Computed values

formula & symmetry & case & method & result & measured \\
\hline
rhombohedral LaAlO3 & R-3c & -1.6% uniaxial strain along [0001] & r²SCAN & unit cell dimension a 5.385 Å; cell length c 12.90 Å; theoretical density 6.577 g cm⁻³; ⟨d$_{NN}$⟩ 2.023 Å; minimum first-shell distance around O 1.897 Å; d$_{max}$ from O to its first coordination shell 1.897 Å & unstrained LaAlO3 (R-3c): a = 5.365, c = 13.111 Å (neutron powder diffraction); unstrained LaAlO3 (rhombohedral perovskite, R-3c): density = 6.51 g/cm³ \\
half-Heusler HfCoBi & F-43m & - & r²SCAN & unit cell dimension a 6.151 Å; theoretical density 12.74 g cm⁻³; ⟨d$_{NN}$⟩ 2.663 Å & - \\
HfZrCN & I41md & - & r²SCAN & unit cell dimension a 4.610 Å; cell length c 9.265 Å; theoretical density 9.974 g cm⁻³; ⟨d$_{NN}$⟩ 2.287 Å & - \\
LuTi2Ga4 & I4/mmm & - & r²SCAN & unit cell dimension a 6.641 Å; cell length c 5.443 Å; theoretical density 7.603 g cm⁻³; ⟨d$_{NN}$⟩ 2.679 Å; minimum first-shell distance around Ga 2.616 Å; d$_{max}$ from Ga to its first coordination shell 2.898 Å & a = 6.662, c = 5.484 Å (YbMo2Al4 type) \\
orthorhombic potassium metaniobate & - & - & r²SCAN & unit cell dimension a 3.966 Å; b 5.716 Å; cell length c 5.742 Å; theoretical density 4.593 g cm⁻³; ⟨d$_{NN}$⟩ 2.071 Å; average distance between Nb and its 6 nearest neighbours 2.018 Å & a = 3.973 Å (orthorhombic perovskite, ceramic, 300 K, powder XRD, on the paper's own axes), density = 4.64 g/cm³ (rhombic) \\
YNi$_3$Cu$_2$ & P6/mmm & +1.5% biaxial strain in the (0001) plane & r²SCAN & unit cell dimension a 4.982 Å; cell length c 3.884 Å; theoretical density 7.799 g cm⁻³; ⟨d$_{NN}$⟩ 2.493 Å; minimum first-shell distance around Ni 2.417 Å; d$_{max}$ from Ni to its first coordination shell 2.491 Å & - \\
Cu3TaS2Te2 & Cmm2 & -3% uniaxial strain along [010] & r²SCAN & unit cell dimension a 8.025 Å; b 8.049 Å; cell length c 5.720 Å; theoretical density 6.211 g cm⁻³; ⟨d$_{NN}$⟩ 2.394 Å; minimum first-shell distance around S 2.306 Å & - \\
YScGe$_2$O$_7$ & C2 & -2.4% biaxial strain in the (001) plane & HSE06 & unit cell dimension a 6.631 Å; b 8.648 Å; cell length c 5.005 Å; theoretical density 4.610 g cm⁻³; ⟨d$_{NN}$⟩ 1.812 Å; minimum first-shell distance around O 1.739 Å & - \\
InPS$_4$ & I$\bar{4}$ & - & r²SCAN & unit cell dimension a 5.742 Å; cell length c 9.047 Å; theoretical density 3.051 g cm⁻³; ⟨d$_{NN}$⟩ 2.119 Å; minimum first-shell distance around In 2.499 Å; d$_{max}$ from In to its first coordination shell 2.499 Å & a = 5.6, c = 9.02 Å (structure determination), density = 3.16 g/cm³ (tetragonal) \\
dimolybdenum nitride & R$\bar{3}$m & - & r²SCAN & unit cell dimension a 2.880 Å; cell length c 14.97 Å; theoretical density 9.534 g cm⁻³; ⟨d$_{NN}$⟩ 2.145 Å & Mo2N (cubic, Fm-3m): density = 9.46 g/cm³ (298 K) \\
AgInC$_4$N$_4$ & P$\bar{4}$3m & at 6 GPa & r²SCAN & unit cell dimension a 6.117 Å; theoretical density 2.371 g cm⁻³; ⟨d$_{NN}$⟩ 1.331 Å; minimum first-shell distance around Ag 2.081 Å; d$_{max}$ from Ag to its first coordination shell 2.081 Å; ΔV/V$_0$ -12.80 % & - \\
TiIrRhSn & I$\bar{4}$m2 & - & r²SCAN & unit cell dimension a 4.113 Å; cell length c 7.386 Å; theoretical density 12.27 g cm⁻³; ⟨d$_{NN}$⟩ 2.764 Å & - \\